Task: estimate the optB88-vdW result for W7Re [C2/m].
Answer: mean density of states in a window of roughly ±0.2 eV centred on EF 0.616 states/eV per atom

Q: What does PBEsol give for LaScAl2O6 [I-42m] (remark: without LO-TO splitting)?
A: The maximum zone-center phonon frequency (no LO-TO splitting) is 763 1/cm.

Q: What does RPBE give for a sheet of WMoS4 (-0.75% biaxial strain in its plane)?
A: The conduction band minimum below the vacuum level is 3.82 eV.

Task: estimate the PET-OMat-S (machine-learned potential) result for VWN2 [Pmm2].
Answer: B0 355 GPa

Task: estimate the LDA result for Rb2Cs2PI [R-3m].
Answer: B0 10 GPa

Task: estimate the PBEsol result for L10 CuNi [P4/mmm] (+1% uniaxial strain along [100]).
Answer: ΔE vs. the undeformed cell 0.695 meV atom⁻¹ and σ_uniaxial (tensile > 0) 1.846 GPa

Q: What does LDA give for FeIrMn2 [Fm-3m]?
A: The volume is 11.8 Å³/atom.

When Ti (P63/mmc) is measured, the longitudinal speed of sound is 6100 m/s (typical value) and the transverse speed of sound is 3.1 km/s (iodide titanium crystal bar). When Ti (hcp, P63/mmc) is measured, the Poisson's ratio is 0.33. When Ti (phase not stated) is measured, the Debye temperature is 420 K (calorimetric, from low-temperature heat capacity).
Q: What does PBE give for Ti [Fm-3m]?
A: The elastic stiffness c44 is 57.06 GPa, the νH is 0.346, the longitudinal wave speed cL in a polycrystal is 5.829 km/s, the transverse wave speed cT in a polycrystalline solid is 2.828 km/s and the Debye temperature derived from elastic moduli is 365.5 K.

Task: estimate the PBEsol result for Ta3Nb3Ga2 [Pmm2] (-3% uniaxial strain along [100]).
Answer: longest center-to-vertex distance in the Nb coordination polyhedron 3.184 angstrom and mean transverse normal strain 0.876 %

Task: estimate the HSE06@PBE result for HfWO5 [Pmm2] (+2% biaxial strain in the (001) plane, other dimensions held).
Answer: computed energy band gap 1.69 eV

Task: estimate the MACE-MPA-0 (machine-learned potential) result for ordered Mg0.2Zn0.8S [R3m] (+1.5% biaxial strain in the (0001) plane).
Answer: ΔE vs. the undeformed cell 3.822 meV atom⁻¹ and mean in-plane normal stress in the tension-positive convention 1.913 GPa

Experiment gives NiB (Cmcm) a volume of 8.02 Å³/atom (diffraction).
Task: estimate the r2SCAN result for NiB [P63/mmc].
Answer: volume 8.4 Å³/atom

Task: estimate the PBE result for NdNiAl4 [Cmcm].
Answer: volume 18.0 Å³/atom

Q: What does LDA give for WPI [P-6m2] (remark: doubtful: it includes the strain energy of another functional's geometry)?
A: The formation energy is 0.14 eV/atom.

Task: estimate the HSE06@PBE result for ordered InSe0.5S0.5 [R3m].
Answer: computed minimum direct band gap 1.133 eV

Q: What does r2SCAN give for ZrSn2SiO8 [Cmm2] (remark: doubtful: it includes the strain energy of another functional's geometry)?
A: The formation energy is -2.54 eV/atom.

Q: What does PBE give for Mg2CdZnSe4 [Cm]?
A: The ρ is 4.207 g/cc, the average distance from each atom to its closest neighbor is 2.549 angstrom, the lattice parameter a is 15.61 angstrom, the unit-cell edge length b is 4.230 angstrom, the c-axis lattice parameter is 7.325 angstrom and the β (conventional cell) is 117.7 degrees.

Task: estimate the PBE result for Ag3CuIn4 [Pmm2] (+0.75% biaxial strain in the (001) plane).
Answer: mean density of states in a window of roughly ±0.2 eV centred on EF 0.377 states/eV per atom

Q: What does HSE06@PBE give for BiSbTe3 [Pmc21] (+0.8% biaxial strain in the (001) plane)?
A: The computed minimum direct band gap is 0.732 eV.

Q: What does PBEsol give for SnSiO4 [Cmmm] (+2.4% biaxial strain in the (010) plane, other dimensions held)?
A: The ΔE vs. the undeformed cell is 24.04 meV atom⁻¹ and the mean in-plane normal stress in the tension-positive convention is 15.54 GPa.

Q: What does PET-OMat-S (machine-learned potential) give for Mn3Ru3AsP2 [P-6]?
A: The polycrystalline shear modulus in the Voigt-Reuss-Hill approximation is 76.02 GPa, the Hill Young's modulus EH is 198.8 GPa, the elastic stiffness c11 is 284.2 GPa, the elastic stiffness c12 is 124.9 GPa, the elastic stiffness c13 is 124.6 GPa and the elastic stiffness c33 is 238.2 GPa.

Task: estimate the PBEsol result for NbTi3Si2Ge2 [Pmmm] (at 2.5 GPa).
Answer: lattice parameter a 3.587 angstrom, unit-cell edge length b 4.437 angstrom, c-axis lattice parameter 7.495 angstrom, ρ 6.095 g/cc, average distance from each atom to its closest neighbor 2.585 angstrom and minimum first-shell coordination distance d_min of Ti 2.561 angstrom

Q: What does PBEsol give for Cu3CTe [Pmmm]?
A: The computed energy band gap is 0.00 eV.

Q: What does PBE give for a 2D form of BiSbGa2Te6 (+3% biaxial strain in its plane)?
A: The electron band mass is 0.21 m_0.